## Pd₂PtSi (Fmmm)
r2SCAN results
resistivity times mean free path along worst axis: 39.3 ×10⁻¹⁶ Ω m²

## Tb₇PtI₁₂ (R3̄)
r²SCAN+rVV10 results
volume: 36.5 Å³ per atom

## Ce₆PuO₁₂ (R3̄)
r²SCAN+U results
remark: One compound that might be among its lowest competing phases, Ce16O27 (from the Materials Project, space group P1, with 86 atoms in its primitive cell), went uncalculated, so the energy above the hull may be too low
energy above hull: 0.0 meV/atom

## Na₃La₂NpS₆ (C2/m)
HSE06 results
computed least direct gap: 2.17 eV

## MgPd₂In (P4/mmm)
r2SCAN results
interband ε2 (3 eV): 6.9
interband ε2 (5 eV): 5.6

## CoNi₂Sn₄ (R3̄m)
r2SCAN results
quadrupole coupling size (Ni): 4.73 MHz
highest NQR line (Ni): 2.46 MHz

## SrGeS₂ (Pm)
r2SCAN results
shear modulus: 29.2 GPa
Young's modulus: 72.7 GPa
Poisson ratio: 0.25
density: 3.96 g/cm³
hydrostatic bulk modulus: 47.1 GPa
universal anisotropy index: 0.61

## Ca₂Pd₂Ge (Fdd2)
r2SCAN results
states at the Fermi level per eV per atom of its element (Ca 3d): 0.16
states at the Fermi level per eV per atom of its element (Pd 4d): 0.097
states at the Fermi level per eV per atom of its element (Ge 4s): 0.024
states at the Fermi level per eV per atom of its element (Ge 4p): 0.26

## YPt₆In (P4/mmm)
r2SCAN results
absorption of a small sphere in water (400 to 700 nm): 11 μm²/μm³
absorption of a small sphere in water (700 to 1350 nm): 4.5 μm²/μm³

## SrAgGa (Pnma)
r2SCAN results
daylight through a 10 nm film: 25 %
width of hyperbolic range: 0.00 eV
mean interband ε2 from 800 to 2500 nm: 35

## Ba₃LaTa₂O₉ (P3̄m1)
r2SCAN results
field gradient Vzz (La): -14.6 ×10²¹ V/m²
field gradient's asymmetry (La): 0.00
quadrupole coupling size (La): 72.6 MHz
highest NQR line (La): 15.5 MHz
field gradient Vzz (Ta): 3.60 ×10²¹ V/m²
field gradient's asymmetry (Ta): 0.00

## SrCa2LaPt (P4/mmm)
r2SCAN results
unscreened plasma energy of free electrons: 2.79 eV
least unscreened plasma energy over polarisations: 2.51 eV
lowest plasmon: 10.49 eV
plasmonic quality −ε1/ε2 at 633 nm: 0.55
sunlight absorbed by an opaque piece: 42 %
daylight through a 10 nm film: 43 %